| compound | space group | system | method | remark | result | experiment |
|---|---|---|---|---|---|---|
| GaCu2Ag | P4/mmm | - | r2SCAN | - | E_f 0.0 eV per atom | - |
| La2In2Ge2O | I4/mmm | on the lattice of La2Y2Ge2O | SevenNet-0 (machine-learned potential) | - | G_H 23.30 GPa; VRH-averaged elastic modulus E 60.46 GPa; elastic stiffness constant C11 112.9 GPa; elastic stiffness constant C12 26.82 GPa; elastic stiffness constant C13 27.91 GPa; elastic stiffness constant C33 68.10 GPa | - |
| trigonal Sn₂As₂Te₅ | No. 156 | P3m1 order with 36% unlike pairs | r2SCAN+rVV10 | - | E_f -0.1 eV per atom | - |
| Bi | Im-3m | - | r2SCAN | - | DOS near E_F (about ±0.2 eV) 0.637 states/eV per atom; average Fermi velocity 13.86 10⁵ m/s | - |
| rock-salt ZnS | Fm-3m | -2.4% biaxial strain in the (001) plane | r2SCAN | - | density 5.117 g/cc; average nearest-neighbor distance 2.471 Å; shortest Zn–neighbor distance in the first coordination shell 2.471 Å; distance from zinc to the furthest atom in its first coordination sphere 2.590 Å; perpendicular strain ε_⊥ along the (001) normal 2.279 % | unstrained ZnS (wurtzite, P63mc): density 4.088 g/cm³ |
| cubic CuMn₂Se₄ | No. 227 | spins parallel | r2SCAN | - | maximum site-projected spin moment 3.807 μB | - |
| orthorhombic Zr₃Ni₄Si₃Ge | No. 44 | -3% biaxial strain in the (001) plane | PBEsol | - | DOS near E_F (about ±0.4 eV) 0.398 states/eV per atom; total energy per atom referenced to zero strain 31.35 meV atom⁻¹; mean in-plane stress (negative in compression) -12.20 GPa | - |
| cubic C₄H₁₂Br₄FeAs | No. 216 | at 3 GPa | r2SCAN+rVV10 | doubtful | average electron effective mass 5.80 m_e | - |
| trigonal TiTa₂W₆ | No. 162 | - | EAM (force field) | - | cell volume per atom 17 Å^3/atom | - |
| orthorhombic CoRhNiAg | No. 35 | - | PET-OMat-S (machine-learned potential) | - | cell volume per atom 14 Å^3/atom | - |
| cubic PtNiAl₂ | No. 225 | - | RPA@r2SCAN | - | E_f -0.8 eV per atom | - |
| tetragonal ordered Hf₀.₅Ti₁.₅P | No. 107 | - | MS-PBEl | - | DOS near E_F (about ±0.2 eV) 0.522 states/eV per atom | - |
| monoclinic BeZnSe₂ | No. 8 | +1.6% uniaxial strain along [010] | HSE06 | - | cell volume per atom 20 Å^3/atom | - |
| triclinic C₁₄H₂₀MnN₂S₁₀ | No. 2 | - | optB88-vdW | - | theoretical energy band gap 1.1 eV | - |
| bcc gallium | No. 229 | - | r2SCAN-L | - | cell volume per atom 19 Å^3/atom | Ga (Cmcm): volume 18.68 Å³/atom (257 K, diffraction) |
| orthorhombic Sr₄Au₃Sn | No. 25 | - | PET-OMat-S (machine-learned potential) | - | E_f -0.7 eV per atom | - |
| hexagonal krypton | No. 194 | +2% uniaxial strain along [1-100], other dimensions held | SevenNet-0+D3(BJ) (machine-learned potential) | - | lowest ω_opt(Γ) (< 0 if imaginary) 27.28 cm^-1 | - |
| tetragonal GeIn₂Te₄ | No. 82 | - | LDA | - | theoretical minimum vertical band gap 1.067 eV | - |
| monoclinic Rb₂SrCaAsP | No. 6 | +1.5% uniaxial strain along [100] | r2SCAN | - | average electron effective mass 0.27 m_e | - |
| tetragonal Cd₂Sn₂SeS₃ | No. 139 | - | rSCAN | - | DOS near E_F (about ±0.2 eV) 0.157 states/eV per atom | - |
| tetragonal Co₂CuAl | No. 123 | - | PBEsol | - | elastic stiffness constant C12 156.2 GPa; elastic stiffness constant C13 169.2 GPa; elastic stiffness constant C33 209.0 GPa; elastic stiffness constant C44 141.6 GPa; maximum site-projected spin moment 0.989 μB; Voigt-Reuss-Hill Poisson ratio ν_VRH 0.324 | - |
| monoclinic PtSn₃S₆Se₂ | No. 5 | - | SevenNet-l3i5 (machine-learned potential) | - | lowest ω_opt(Γ) (< 0 if imaginary) 55.84 cm^-1 | - |
| monoclinic HfWSe₄ | No. 10 | +2.25% biaxial strain in the (001) plane, other dimensions held | r2SCAN+rVV10 | - | average nearest-neighbor distance 2.594 Å; shortest Hf–neighbor distance in the first coordination shell 2.654 Å; distance from hafnium to the furthest atom in its first coordination sphere 2.665 Å | - |
| Hf3Si5C8 | P3m1 | - | SCAN | doubtful: the smearing may have much effect on the result | average electron effective mass 0.86 m_e | - |